Calculated properties

1. B1 CaSe: r²SCAN0 isotropic shear modulus 37.0 GPa, isotropic Young's modulus 90.1 GPa, isotropic Poisson's ratio 0.216, elastic constant C11 118 GPa, elastic constant C12 20.2 GPa, elastic constant C13 20.2 GPa
2. cubic ZnKF3: LAK calculated least direct gap 6.65 eV
3. B2 CsCl, cell and ions relaxed in r2SCAN+rVV10: QSGW with the vertex calculated band gap 8.56 eV; vs measured: band gap 8.2 eV
4. Ti3GeC2 MAX phase: r²SCANh bulk modulus 193 GPa; vs measured: bulk modulus 186 GPa (300 K, ultrasonic pulse echo)
5. alpha-Ta5Si3: vdW-DF3-opt2 energy of formation -0.60 eV/atom; vs measured: formation enthalpy -335 kJ/mol, or -0.434 eV/atom (298 K)
6. B1 CrN: vdW-DF-cx (remark: in its own antiferromagnetic order) net moment 0.00 μB/atom
7. trirutile-type Ta2NiO6: r²SCAN+D3 longitudinal speed of sound 6.34 km/s, transverse speed of sound 3.34 km/s, Debye temperature 486 K
8. perovskite RhLaO3: PBE lattice constant a 5.850 Å, lattice constant b 7.927 Å, lattice constant c 5.515 Å; vs measured: a = 5.7, b = 7.897, c = 5.524 Å (294 K, diffraction, on the paper's own axes)
9. Cs2W3O12Te (P6_3, #173): revTPSS lattice constant a 7.376 Å, lattice constant c 12.568 Å; vs measured: a = 7.328, c = 12.408 Å (296 K, diffraction)
10. GaTb4SbS9 (Aea2, #41): rev-vdW-DF2 lattice constant a 13.501 Å, lattice constant b 13.797 Å, lattice constant c 14.024 Å; vs measured: a = 13.53, b = 13.85, c = 14.05 Å (293 K, diffraction, on the paper's own axes)
11. Ba2GdInTe5 (Cmc21): BEEF-vdW volume 38.5 Å³/atom; vs measured: volume 35.32 Å³/atom (153 K, diffraction)
12. Mn2ZnO4 (I4_1/amd, #141): rev-vdW-DF2 lattice constant a 5.712 Å, lattice constant c 9.285 Å; vs measured: a = 5.75, c = 9.17 Å (hetaerolite)
13. CuDyGe (P6_3mc, #186): optB86b-vdW volume 18.5 Å³/atom
14. Tl6SeI4 (P4/mnc, #128): LDA volume 33.4 Å³/atom; vs measured: volume 37.04 Å³/atom (diffraction)
15. SrNa2GeS4 (R3c, #161): optB88-vdW lattice constant a 23.575 Å, lattice constant c 6.958 Å; vs measured: a = 23.543, c = 6.946 Å (296 K, diffraction)
16. FeGdO3 (Pnma, #62): PBE+D3 bulk modulus 172 GPa; vs measured: bulk modulus 182 GPa (FeGdO3-type perovskite, isothermal, from high-pressure compression)